Computed values

Task: estimate the OFR2 result for NpAu2Ge2 in I4/mmm (remark: not the ground state).
Answer: cell volume per atom 19.6 A^3/atom

Q: What does DFT (PBEsol) give for VYSe$_4$ in I4$_1$/a (remark: doubtful: the gap is so narrow that the bands may be crossed or inverted)?
A: The calculated band gap E$_g$ is 0.12 eV.

Task: estimate the HSE06 hybrid DFT result for Y4AsSb2Se in P2/m.
Answer: formation energy -1.67 eV atom⁻¹

Q: What does rev-vdW-DF2 give for Sn$_4$HfSe$_{10}$ in P-3m1 (-3% strain applied along the [1-100] axis)?
A: The cell volume per atom is 25.7 A^3/atom.

Task: estimate the DFT (PBEsol) result for WHfO$_5$ in Pm (under biaxial strain of +2% in the (001) plane, other dimensions fixed) (remark: doubtful).
Answer: conduction-band effective mass 0.97 m_0

Q: What does r2SCAN meta-GGA give for CoZr$_2$Ge$_2$ in C2/m (P = 15 GPa)?
A: The longest Co bond length in the first coordination shell is 2.380 Å and the (V − V$_0$)/V$_0$ is -7.831 %.

Q: What does HSE06+D3(BJ) give for C$_2$N$_2$Te$_3$ in Pnma?
A: The cell volume per atom is 24.2 A^3/atom.

Q: What does PET-OMAD-S (machine-learned potential) give for BaSe in P6$_3$/mmc?
A: The Voigt–Reuss–Hill shear modulus is 17.39 GPa, the E$_{VRH}$ is 45.08 GPa, the elastic stiffness coefficient c$_{11}$ is 52.52 GPa, the elastic stiffness coefficient c$_{12}$ is 30.73 GPa, the elastic stiffness coefficient c$_{13}$ is 20.17 GPa and the elastic stiffness coefficient c$_{33}$ is 87.68 GPa.

Task: estimate the HSE06 hybrid DFT result for AlAuSe$_2$ in I-42d.
Answer: calculated band gap E$_g$ 1.17 eV

Q: What does HSE12 give for Li$_5$Mg in P-62m?
A: The density of states within about 0.2 eV of the Fermi energy is 0.348 states/eV per atom.

Task: estimate the r2SCAN meta-GGA result for CdAu$_2$GeS$_4$ in Pmn2$_1$.
Answer: conduction-band effective mass 0.49 m_0

Task: estimate the r2SCAN+D3(BJ) result for CN$_6$O in Pnma (+1.5% (001) biaxial strain) (remark: doubtful: the pseudopotential, basis or grid may have caused an error).
Answer: cell volume per atom 13.1 A^3/atom
Measurements on unstrained CN6O (Pnma) find a volume of 13.58 Å³/atom (150 K, diffraction).